Calculated properties

Within HSE, Ag3Te6BrCl2 (P1) is found to have a calculated band gap of 0.00 eV.
Within WC, FeCo2Ga (Fm-3m, #225) is found to have a calculated band gap of 0.00 eV. In the lab, it shows a band gap of 0 eV (metallic, no gap).
In2Se5 (Cc, #9) (-3% axial strain along [100] at fixed cross-section) was studied in r²SCANh, where its calculated band gap equals 2.03 eV.
BaCuSO (Pmmm, #47) (-1.5% uniaxial deformation along [001]) was studied in HSE03+SOC, where its calculated band gap equals 0.00 eV.
NbCo2 (P63/mmc, #194) ((0001) in-plane biaxial strain of +0.8%) was studied in HSE, where its calculated band gap equals 0.00 eV. In experiments on unstrained NbCo2 (MgCu2 type, Fd-3m), the band gap is 0 eV (a metal, no gap).
C6H14N4O4Te2 (P-1, #2) (under an applied pressure of 0.5 GPa) was studied in HSE06+D3(BJ), where its calculated band gap equals 2.58 eV.
Ru6Ag6CuNi3 (Fmm2, #42) (+2.25% shear, axes [001] and [100]) was studied in HSEsol, where its calculated band gap equals 0.00 eV.
CaGdPTe (R3m, #160) was studied in AM05+U, where its calculated band gap equals 0.16 eV.
Ba2AlSiP (P21/m) was studied in r²SCAN, where its calculated band gap equals 0.38 eV.
Au5Ag4 (I4/mmm, #139) was studied in r²SCAN, where its calculated band gap equals 0.00 eV.
NaSc2SbO6 (R3, #146) (in the unit cell of NaSc2BiO6) was studied in HSE, where its calculated band gap equals 5.05 eV.
ordered Ba0.5Sr0.5Mg2O3 (C2/m, #12) was studied in GGA-PBEsol, where its calculated band gap equals 2.22 eV.
Within HSE06@PBE, Li2HCl (R-3m, #166) ((0001) in-plane biaxial strain of +3%) is found to have a calculated band gap of 4.98 eV.
Within r²SCAN, GaB4AsSb4 (R3m) is found to have a calculated band gap of 0.64 eV.
Ba3SiS4O (R3m, #160) (under an applied pressure of 2 GPa) was studied in DD-PBE0, where its calculated band gap equals 4.45 eV.
cubic perovskite TlMnCl3 (Pm-3m, #221) was studied in PBEsol+DMFT, where its calculated band gap equals 3.88 eV.